Benchmark for normal spinel Fe2TiO4

Transverse speed of sound: calculated: PET-OMat-S (machine-learned potential) 2.811 km/s; PBEsol 3.227 km/s | experiment: 2.33 km/s (spinel, polycrystal)
Density: calculated: HSE06 4.81 g/cm³; PBE 4.795 g/cm³; r²SCAN 4.917 g/cm³; PBEsol 5.008 g/cm³ | experiment: 4.8 g/cm³ (ulvöspinel); 4.78 g/cm³ (ulvöspinel, specific gravity of mineral); 4.771 g/cm³ (ulvöspinel, calculated from X-ray cell); 4.91 g/cm³ (ulvospinel)
Longitudinal speed of sound: calculated: PET-OMat-S (machine-learned potential) 6.614 km/s; PBEsol 7.223 km/s | experiment: 5.68 km/s (spinel, polycrystal)
Bulk modulus: calculated: PBEsol 192.2 GPa; PET-OMat-S (machine-learned potential) 153.4 GPa | experiment: 147 GPa (spinel); 121 GPa (spinel); 144 GPa (spinel (low-pressure phase), powder, 300 K, equation-of-state fit to XRD volumes)
Net moment: calculated: r²SCAN+rVV10 1.143 μB/atom; HSE06 0 μB/atom; r²SCAN 1.143 μB/atom; PBEsol 1.143 μB/atom; PBE 1.143 μB/atom; LDA 1.143 μB/atom; optB88-vdW 1.143 μB/atom; WC 1.143 μB/atom | experiment: 0.0514 μB (saturation moment per atom, spinel); 0.029 μB (saturation moment per atom, ulvöspinel, in a saturating field, approximate; weak net moment of a nominal antiferromagnet)
Volume: calculated: PET-OMat-S (machine-learned potential) 11.48 Å³/atom; r²SCAN 10.78 Å³/atom; PBEsol 10.59 Å³/atom; PBE 11.06 Å³/atom; LDA 10.24 Å³/atom; MACE-MPA-0 (machine-learned potential) 11.76 Å³/atom; HSE06 11.02 Å³/atom | experiment: 11.14 Å³/atom (diffraction)
Lattice constant a: calculated: PBE 8.524 Å; PBEsol 8.394 Å; r²SCAN 8.453 Å | experiment: 8.52 Å (H1_1 (spinel type), diffraction); 8.5 Å (spinel); 8.521 Å (spinel)
Band gap: calculated: LDA 0.00 eV; HSE06 2.80 eV; PBE 0.00 eV; r²SCAN+rVV10 0.00 eV; r²SCAN 0.00 eV; optB88-vdW 0.00 eV; WC 0.00 eV; PBEsol 0.00 eV | experiment: 2.12 eV; 2.2 eV
Formation energy: calculated: r²SCAN -2.194 eV/atom; PBE -1.808 eV/atom; PBEsol -1.896 eV/atom; LDA -2.087 eV/atom; HSE06 -2.276 eV/atom | experiment: -1488.5 kJ/mol, or -2.2039 eV/atom (formation enthalpy, ulvospinel, 298 K); -1493.8 kJ/mol, or -2.2117 eV/atom (formation enthalpy, ulvöspinel, 298.15 K); -356 kcal/mol, or -2.21 eV/atom (formation enthalpy, spinel, 298 K)